## trigonal LiBaGaF6 (P-31c, #163)
PBE results
theoretical direct gap E_g,dir: 6.201 eV

## cubic Ba2ZrTiO6 (Fm-3m, #225), -2% (001) biaxial strain
r2SCAN results
theoretical direct gap E_g,dir: 2.814 eV

## Ta3VO10 (Pm)
PBEsol results
theoretical direct gap E_g,dir: 1.169 eV

## tetragonal CsKMgSe2 (P-4m2, #115)
HSE06@PBE results
theoretical direct gap E_g,dir: 2.756 eV

## ordered WSe1.5Te0.5, 2D sheet, +3.2% in-plane biaxial strain
PBE results
theoretical direct gap E_g,dir: 1.098 eV

## cubic ordered In0.75Ga0.25P (P-43m, #215), in the In3GaAs4 lattice
B3LYP results
theoretical direct gap E_g,dir: 0.952 eV
observed: In0.75Ga0.25P (P63mc): band gap 1.6 eV (nanostructure, 10 K, photoluminescence assigned to band-to-band emission)

## monoclinic NaLi3C2O6 (C2/m, #12)
PBEsol results
theoretical direct gap E_g,dir: 3.912 eV

## anatase-type SnO2 (I41/amd, #141), ε_[110] = -3%, uniaxial
mBJ results
theoretical direct gap E_g,dir: 3.781 eV
observed: SnO2 (P42/mnm): band gap 3.7 eV (n-type)

## calcite-type GaBO3
HSEsol results
theoretical direct gap E_g,dir: 6.141 eV

## 14H-SiC, -1.5% (10-10) biaxial strain
GFN1-xTB (tight binding) results
theoretical direct gap E_g,dir: 2.841 eV
observed: unstrained SiC (cubic, F-43m): smallest direct gap 6.0 eV (300 K)

## monoclinic NaLi2F3 (P2/m, #10), +0.5% (010) biaxial strain
PBEsol results
theoretical direct gap E_g,dir: 7.434 eV

## CaC2-type BaC2
PBEsol results
theoretical direct gap E_g,dir: 2.113 eV

## Cu2InGaO4 (P-3m1), +2.4% biaxial strain in the (0001) plane
GW (G₀W₀@PBEsol) results
theoretical direct gap E_g,dir: 1.877 eV

## Mg3CdZn4O8 (Pm), +2% uniaxial strain along [001]
PBEsol+D3(BJ) results
theoretical direct gap E_g,dir: 0.830 eV

## β-SnSe, -1% (010) biaxial strain
mBJ results
theoretical direct gap E_g,dir: 0.641 eV
observed: unstrained SnSe (orthorhombic layered, Pnma): smallest direct gap 1.06 eV (single crystal, 300 K, spectroscopic ellipsometry)

## cubic Cu2O (Pn-3m, #224), (001)-plane biaxial strain: +2.4%, cell clamped out of plane
LDA results
theoretical direct gap E_g,dir: 0.446 eV
observed: unstrained Cu2O (cuprite, Pn-3m): band gap 2.1 eV

## trigonal MgCd2Zn3O6 (P3m1, #156), +2% (0001) biaxial strain
HSE06 results
theoretical direct gap E_g,dir: 1.657 eV

## trigonal HfZrS2Se2 (P-3m1, #164), ε_[1-100] = +2%, uniaxial
PBE+D3(BJ) results
remark: doubtful: the gap is so narrow that the bands may be crossed or inverted
theoretical direct gap E_g,dir: 0.542 eV

## Sc3GaO6 (R3), on the lattice of In3GaO6
PBE0 results
theoretical direct gap E_g,dir: 6.226 eV

## cubic Y2CdSe4 (Fd-3m, #227), in the Y2ZnSe4 lattice
HSE06@PBE results
theoretical direct gap E_g,dir: 1.391 eV

## WZ InP
GW (G₀W₀@LDA) results
theoretical direct gap E_g,dir: 1.197 eV
observed: InP (P63mc): band gap 1.42 eV (nanostructure, 300 K, photoluminescence)

## monoclinic Si2GeO6 (C2, #5), (001)-plane biaxial strain: +2.4%, cell clamped out of plane
B3LYP results
theoretical direct gap E_g,dir: 7.147 eV

## cubic MgZnAl4O8 (F-43m, #216)
PBE0@PBE results
theoretical direct gap E_g,dir: 7.134 eV

## KScSn2O6 (P4/mmm)
r2SCAN results
theoretical direct gap E_g,dir: 2.638 eV